{"formula": "Zr2Ti2Fe2As3", "sg": "Amm2", "xc": "DFT-r2SCAN", "density of states within about 0.4 eV of the Fermi level [states/eV per atom]": 0.834}
{"formula": "HgWO4", "sg": "Cmcm", "xc": "DFT-HSE06", "theoretical band gap [eV]": 2.42}
{"formula": "GaAsAl4N2P4", "sg": "Cm", "xc": "DFT-PBEsol", "theoretical band gap [eV]": 0.75}
{"formula": "Hf2ZrMo3N6", "sg": "P-62m", "xc": "HSEsol", "theoretical band gap [eV]": 0.00}
{"formula": "WMoC", "sg": "Pca2_1", "case": "uniaxially strained by +1.6% along [001], zero transverse strain", "xc": "MACE-MPA-0 (machine-learned potential)", "energy relative to the unstrained cell [meV/atom]": 4.791, "uniaxial stress, positive in tension [GPa]": 7.474}
{"formula": "α-PbO2-type SnO2", "sg": "Pbcn", "case": "-4.5% biaxial strain in the (100) plane, other dimensions held", "lab value": "SnO2 (Pbcn): band gap 3.74 eV (film, optical transmission)", "xc": "DFT-r2SCAN", "theoretical band gap [eV]": 2.96}
{"formula": "rock-salt CaO", "lab value": "shear modulus 80.59 GPa (B1), Young's modulus 181 GPa (polycrystal, 273 K), C11 224 GPa (lime, single crystal, 298 K), C12 60 GPa (lime, single crystal, 298 K), C44 81 GPa (NaCl type, single crystal, 298 K, adiabatic)", "xc": "DFT-r2SCAN", "shear modulus (Hill average) [GPa]": 82.12, "Young's modulus (Hill average) [GPa]": 199.7, "elastic constant C11 [GPa]": 234.6, "elastic constant C12 [GPa]": 58.40, "elastic constant C44 [GPa]": 78.35}
{"formula": "C2H4N4", "sg": "P21/c", "xc": "N12", "hole mass (harmonic mean over directions) [m_e]": 5.294}
{"formula": "Ru7RhNi2", "sg": "P3m1", "xc": "DFT (LDA)", "density of states within about 0.2 eV of the Fermi level [states/eV per atom]": 1.015}
{"formula": "Ba2Sr2Sb2O", "sg": "I4/mmm", "xc": "revTPSS", "remark": "doubtful: it includes the strain energy of another functional's geometry", "energy of formation [eV per atom]": -1.68}
{"formula": "TiSb3P", "sg": "Pm", "case": "uniaxially strained by +3% along [010], zero transverse strain", "xc": "optPBE-vdW", "remark": "doubtful", "energy relative to the unstrained cell [meV/atom]": 6.068}
{"formula": "BiSbSe3", "sg": "Cc", "xc": "DFT-PBEsol", "volume [Å³ per atom]": 26.9}
{"formula": "MnNi5Ga2", "sg": "I4/mmm", "xc": "DFT (LDA)", "remark": "not the ground state; doubtful: it includes the strain energy of another functional's geometry", "energy of formation [eV per atom]": -0.18}
{"formula": "C8H32N4O16P4", "sg": "I-4", "case": "1 GPa", "xc": "PBEsol+D3", "mean electron mass [electron masses]": 1.10}
{"formula": "As", "sg": "Pm-3m", "xc": "DFT (LDA)", "density of states within about 0.2 eV of the Fermi level [states/eV per atom]": 0.399, "mean Fermi velocity [10⁵ m/s]": 16.75}
{"formula": "Ba2CaTcO6", "sg": "I4/m", "xc": "DFT-HSE06", "theoretical band gap [eV]": 0.00}
{"formula": "Hf2SeS", "sg": "P-3m1", "xc": "MACE-MPA-0 (machine-learned potential)", "energy of formation [eV per atom]": -1.23}
{"formula": "Nb2Ti3V4", "sg": "P-3m1", "case": "+1% biaxial strain in the (0001) plane", "xc": "DFT-PBEsol", "theoretical band gap [eV]": 0.00}
{"formula": "Ta7Pt6", "sg": "R-3m", "case": "uniaxially strained by -1.5% along [11-20], zero transverse strain", "xc": "DFT-HSE06", "density of states within about 0.4 eV of the Fermi level [states/eV per atom]": 0.490}
{"formula": "Cu2ZnO4", "sg": "I41/a", "case": "+2.4% biaxial strain in the (001) plane, other dimensions held", "xc": "GLLB-SC", "theoretical smallest direct gap [eV]": 1.220}
{"formula": "Ni2PtSi", "sg": "Pmma", "xc": "DFT (LDA)", "remark": "doubtful: it includes the strain energy of another functional's geometry", "energy of formation [eV per atom]": -0.42}
{"formula": "Rb2TeI6", "sg": "Fm-3m", "lab value": "Rb2TeI6 (P4/mnc): optical gap 1.46 eV (300 K, diffuse reflectance)", "xc": "r2SCAN0", "theoretical band gap [eV]": 2.67}
{"formula": "Al2GeS", "sg": "I-42d", "case": "at 6 GPa", "xc": "TASK", "hole mass (harmonic mean over directions) [m_e]": 0.542, "median energy of the optical transitions [eV]": 5.342}
{"formula": "LaNi4Pb", "sg": "Cmmm", "xc": "DFT-PBEsol", "volume [Å³ per atom]": 16.0}
{"formula": "V2OF5", "sg": "C2", "case": "-2.4% (001) biaxial strain", "xc": "SevenNet-l3i5 (machine-learned potential)", "volume [Å³ per atom]": 13.3}
{"formula": "Cd5HgS5Te", "sg": "P3m1", "xc": "DFT-HSE06", "energy of formation [eV per atom]": -0.60}
{"formula": "ZnPd2In", "sg": "P4/mmm", "xc": "DFT-HSE06", "theoretical band gap [eV]": 0.00}
{"formula": "Ta2MnFeIr2Al2", "sg": "P-4m2", "xc": "MACE-MPA-0 (machine-learned potential)", "elastic constant C44 [GPa]": 127.6, "Poisson's ratio (Hill average)": 0.331, "longitudinal speed of sound in a polycrystal [km/s]": 5.167, "transverse speed of sound in a polycrystal [km/s]": 2.598, "elastic Debye temperature [K]": 358.6}
{"formula": "Hg6S4SeTe", "sg": "P3m1", "case": "uniaxially strained by -2% along [11-20]", "xc": "Stillinger-Weber (force field)", "volume [Å³ per atom]": 26.6}
{"formula": "alpha-Ti", "case": "+1% (11-20) biaxial strain", "lab value": "unstrained Ti (hcp (α), P63/mmc): a = 2.95, c = 4.68 Å (293 K, X-ray diffraction); unstrained Ti (hexagonal, P63/mmc): density 4.54 g/cm³", "xc": "DFT-r2SCAN", "lattice constant a [Å]": 2.951, "lattice constant c [Å]": 4.687, "density [g/cm³]": 4.539, "mean distance to the nearest neighbour [Å]": 2.883, "shortest distance from Ti to its first shell of neighbours [Å]": 2.883, "longest distance from Ti to its first shell of neighbours [Å]": 2.951}
{"formula": "Ba4TeSI2", "sg": "Imma", "xc": "DFT-PBEsol", "volume [Å³ per atom]": 38.6}
{"formula": "Zr4RuAlC2", "sg": "P-6m2", "xc": "PBEsol+DMFT", "largest lasting moment of a d shell in the paramagnet [μB]": 0.176, "largest instantaneous moment of a d shell [μB]": 1.498, "mass enhancement of the quasiparticles": 1.081}